Measurements on TiO2 (P42/mnm) find a volume of 10.39 Å³/atom (diffraction). We ran DFT (LDA) on TiO2-II [Pbcn] and found that its volume per atom is 9.9 Å3/atom.
We ran DFT (LDA) on monoclinic CoIr2Ru3 [C2/m] (under biaxial strain of -1% in the (100) plane) and found that its electronic density of states near the Fermi level (within about 0.2 eV) is 1.012 states/eV per atom and its maximum site-projected spin moment is 0.000 μB.
We ran PBE+D3(BJ) on tetragonal Br2CuLi [P-4m2] ((001) in-plane biaxial strain of +1.5%, no out-of-plane cell relaxation) (remark: without LO-TO splitting) and found that its maximum zone-center phonon frequency (no LO-TO splitting) is 330 cm^-1.
We ran DFT-PBE on hexagonal GaInO6Y2 [P-6m2] and found that its hole conductivity effective mass (directional harmonic mean) is 1.227 m₀.
When monoclinic GaInN8Y6 [C2/m] (uniaxial [010] strain of -1.6%) is calculated with DFT (LDA) (remark: doubtful), the me* is 0.31 m₀.
We ran GFN1-xTB (tight binding) on CaF2-type nickel disilicide (uniaxial [001] strain of -2.4%) (remark: without LO-TO splitting) and found that its maximum zone-center phonon frequency (no LO-TO splitting) is 225 cm^-1.
When cubic caesium lead bromide is calculated with SCAN, the calculated lowest direct bandgap is 2.037 eV.
When tetragonal CoMgO2 [P4/mmm] is calculated with DFT (LDA) (remark: doubtful: it includes the strain energy of another functional's geometry), the formation energy is -1.81 eV/atom.
We ran DFT-r2SCAN on monoclinic HfPd2Si4Ta [Pm] and found that its minimum first-shell coordination distance d_min of Pd is 2.493 Å and its maximum first-shell bond length around palladium is 2.850 Å.
We ran SevenNet-0 (machine-learned potential) on W3Ru8Al [R3m] and found that its volume per atom is 15.3 Å3/atom.
When tetragonal AlB2InSb4 [P-4m2] (under biaxial strain of +1% in the (110) plane) is calculated with revPBE, the electronic density of states near the Fermi level (within about 0.4 eV) is 0.111 states/eV per atom.
We ran DFT-PBE on trigonal Co2NiSi6 [P-3m1] (at a pressure of 5 GPa) and found that its unit-cell parameter a is 3.781 Å, its lattice constant c is 9.207 Å, its ρ is 5.028 g/cm^3, its mean NN distance is 2.289 Å and its ⟨dNN⟩ (Ni site, 8-fold coordination) is 2.331 Å.
We ran GFN1-xTB (tight binding) on orthorhombic O8Ti3Zr [C222] (uniaxial [001] strain of +3%) and found that its energy relative to the unstrained structure is 4.693 meV per atom and its longitudinal stress in uniaxial tension (+) or compression (−) is 4.614 GPa.
When trigonal GaIn2P4Sc [P3m1] is calculated with DFT-PBEsol, the volume per atom is 24.1 Å3/atom.
When tetragonal BiCdK [P4/nmm] is calculated with DFT-PBEsol, the bulk elastic modulus is 22 GPa.
When monoclinic Ag3Cu3Sn2 [Pm] is calculated with DFT-PBEsol, the minimum first-shell coordination distance d_min of Sn is 2.679 Å and the maximum first-shell bond length around tin is 3.285 Å.